DFT results

According to WC, Ge2ZrTiO6 [P4mm] has a theoretical band gap of 1.39 eV.
At the GGA-PBE level, a sheet of RhO2 (-1% biaxial strain in its plane) (remark: without LO-TO splitting) shows a highest optical phonon frequency at Γ of 541 cm-1.
According to WC, a two-dimensional (2D) nanosheet of Hf1 S5 Se1 Sn2 (remark: doubtful) has an electron affinity of 5.63 eV.
At the GGA-PBE level, Al1 Li3 Sr1 Te4 [P4̄3m] (ε_biax = -2% in the (001) plane) shows a mass per unit volume of 3.824 g/cm^3, a mean NN distance of 2.771 Å, a d_min(Al–first shell) of 2.637 Å, a maximum distance from Al to its first-shell neighbors of 2.637 Å and an εzz (z normal to the (001) plane) of 1.958 %.
According to DFT-LDA, HfN (hafnium nitride) [P6̄m2] has a density of electronic states g(E) within roughly 0.2 eV on either side of the Fermi level of 0.782 states/eV per atom and an average Fermi velocity of 3.379 10⁵ m/s.
At the revPBE level, a two-dimensional (2D) nanosheet of Mo2 S6 W1 (ε_biax = +2.4% in plane) shows a valence band maximum below the vacuum level of 5.65 eV.
At the GGA-PBEsol level, Ga1 Tl1 Y1 [P6̄2m] shows a density of electronic states g(E) within roughly 0.2 eV on either side of the Fermi level of 0.641 states/eV per atom.
According to GGA-PBE, Nb1 Ni1 Si1 [F4̄3m] has a density of electronic states g(E) within roughly 0.2 eV on either side of the Fermi level of 0.955 states/eV per atom and an average Fermi velocity of 3.062 10⁵ m/s.
According to WC, Sr3WO6 [R-3] (on the lattice of Ca3WO6) has an average electron effective mass of 1.18 m_e.
At the r²SCAN level, C1 Si11 [R3] shows a theoretical band gap of 0.53 eV.
At the EAM (force field) level, Fe2 Ni3 Pt3 [P4mm] (under uniaxial strain of +2% in the [001] direction) shows a strain energy per atom of 0.670 meV per atom and a uniaxial stress (+ tensile, − compressive) of 0.879 GPa.
According to PBE+D3(BJ), S3 Se1 Sn2 [Imm2] has a theoretical minimum direct band gap of 0.582 eV.
According to GGA-PBEsol, TaNbN [P4/nmm] (+1.6% uniaxial strain along [110], other dimensions held) has a mean NN distance of 2.203 Å, a d_min(N–first shell) of 2.202 Å and a maximum distance from N to its first-shell neighbors of 2.261 Å.
At the GGA-PBE level, a sheet of WS2 shows an average electron effective mass of 0.31 m_e.
At the GGA-PBEsol level, Cd1 S1 Se1 Zn1 [P3m1] (+3.6% axial strain along [0001] at fixed cross-section) shows a theoretical minimum direct band gap of 0.382 eV. Experiment gives Cd0.5Zn0.5S0.5Se0.5 (wurtzite, P63mc) a band gap of 2.45 eV (film, 300 K, optical transmission).
According to DFT-LDA, Cu2 Ga1 O4 Sc1 [P312] has an average electron effective mass of 0.58 m_e.
According to GGA-PBEsol, Al1 In1 N2 [P3m1] (under uniaxial strain of -1.5% in the [0001] direction) has a lowest zone-centre optic mode frequency (negative when imaginary) of 143.9 cm-1.
At the CHGNet 0.3.0 (machine-learned potential) level, cubic perovskite lead metastannate (under uniaxial strain of -2% in the [001] direction) shows a strain energy per atom of 3.535 meV per atom and a uniaxial stress (+ tensile, − compressive) of -4.115 GPa.
According to PET-OMat-S (machine-learned potential), Ge1 Pd8 Si3 [Pm] has a lowest zone-centre optic mode frequency (negative when imaginary) of 59.50 cm-1.
At the GGA-PBEsol level, KPdIn [F-43m] (at 1.5 GPa) shows a V/N of 26.0 Å³/atom.
At the GGA-PBE level, O5 Ta1 V1 [Pm] shows an enthalpy of formation of -2.49 eV per atom.
At the GGA-PBEsol level, Ge6 S1 Te5 [P1] (ε_biax = +1.5% in the (001) plane) shows a maximum distance from Ge to its first-shell neighbors of 3.245 Å.
At the r²SCAN level, F6 K1 Mg1 Mn1 [Imma] shows a net spin moment of 0.00 Bohr magnetons per atom.
According to r²SCAN, Ga1 Li1 P3 Ta1 [Ama2] has an enthalpy of formation of -0.35 eV per atom.
At the GGA-PBEsol level, Al2 As2 Bi1 Ga1 [P3m1] (cell parameters taken from GaAl₂As₂Sb) shows a density of electronic states g(E) within roughly 0.2 eV on either side of the Fermi level of 0.045 states/eV per atom, a Voigt–Reuss–Hill shear modulus of 30.54 GPa, a VRH Young's modulus of 79.42 GPa, a C11 of 111.2 GPa, a C12 of 46.88 GPa and a C13 of 38.06 GPa.
According to PBE+D3, Bi1 I2 Sb1 Se2 [Pmn2₁] has a directionally averaged hole effective mass (harmonic mean) of 0.682 m_e.
According to PET-OMat-S (machine-learned potential), C3 Ge3 Hf1 Si5 [P3m1] (remark: without LO-TO splitting) has a highest optical phonon frequency at Γ of 833 cm-1.
At the GGA-PBE level, a two-dimensional (2D) nanosheet of Pd1 S4 Se2 V2 shows a theoretical band gap of 0.00 eV.
At the GGA-PBEsol level, Fe2 Pt1 Ru1 [P4/mmm] shows an enthalpy of formation of -0.02 eV per atom.
According to MS2, Al2 In1 N4 Sc1 [P1] (P1 site ordering, fraction of unlike pairs = 67%) (remark: doubtful: it includes the strain energy of another functional's geometry) has an enthalpy of formation of -1.14 eV per atom.
According to SevenNet-0 (machine-learned potential), Ba1 O6 Pb1 Ti2 [P4/mmm] (ε_biax = -2.25% in the (001) plane) has a strain energy per atom of 13.04 meV per atom and a mean biaxial stress (tension positive) of -7.537 GPa.
According to r²SCAN, Ti2TaCo3 [Cm] (-1.6% uniaxial strain along [001]) has a density of electronic states g(E) within roughly 0.4 eV on either side of the Fermi level of 0.872 states/eV per atom, a strain energy per atom of 1.022 meV per atom and a uniaxial stress (+ tensile, − compressive) of -1.417 GPa.